DFT results

Calculations on Mn1 Ni1 Se3 (space group R-3, #148) with optB88-vdW (remark: not the ground state) yield a net magnetic moment of 0.38 μB per atom.
Calculations on the Al4 Mn1 Pt2(10-11) surface (space group R-3m, #166) (t$_{film}$ = 10.8 Å) with BEEF-vdW yield a net magnetic moment of 0.30 μB per atom.
With rMS-RPBEl, we obtain for Pd2 Ta1 V1 (space group P4mm, #99) a net magnetic moment of 0.13 μB per atom.
Calculations on the Ba1 Ir1 O6 Sb1(11-20) surface (space group P312, #149) (t$_{film}$ = 8.0 Å) with BLYP yield a net magnetic moment of 0.07 μB per atom.
Calculations on the Fe3 Pd1 Pt2(101) surface (space group P4/mmm, #123) (t$_{film}$ = 10.4 Å) with HSE06 yield a net magnetic moment of 1.83 μB per atom.
Calculations on Al2 Co2 Cu3 (space group R3m, #160) with r²SCAN+rVV10 yield a net magnetic moment of 0.47 μB per atom.
Calculations on a (100) film of YNiSiN (about 7 Å thick (on the ordered crystal's own axes), with Cu for the outermost Ni) with PBEsol (remark: doubtful) yield a net magnetic moment of 0.04 μB per atom.
Calculations on TaCo6Ga (space group P4/mmm) with optPBE-vdW yield a net magnetic moment of 0.61 μB per atom.
Calculations on the Cr1 Mo1(010) surface (space group Cmmm, #65) (t$_{film}$ = 6.4 Å) with PBEsol (remark: doubtful) yield a net magnetic moment of 0.25 μB per atom.
With r2SCAN, we obtain for the O4 Ti1 V1(010) surface (space group P2$_{1}$/m, #11) (t$_{film}$ = 9.2 Å) a net magnetic moment of 0.17 μB per atom.
With HSE06, we obtain for Co3 Cu1 (space group Pmmn, #59) (remark: doubtful: the cell isn't fully relaxed) a net magnetic moment of 1.49 μB per atom.
Experiment gives SrFeO3 (Pm-3m) a saturation moment per atom of 0.7 μB (in a saturating field, 4 K, pulsed-field magnetization along [111]). Calculations on cubic perovskite strontium ferrate(IV) (space group Pm-3m, #221) with PBEsol yield a net magnetic moment of 0.68 μB per atom.